Simulation summary

[PET-OMat-S (machine-learned potential)] B2 CoHf (Pm-3m, cubic): formation energy from the elements = -0.40 eV/atom [observed: formation enthalpy -95 kJ/mol (experimental value quoted from Guo and Kleppa)]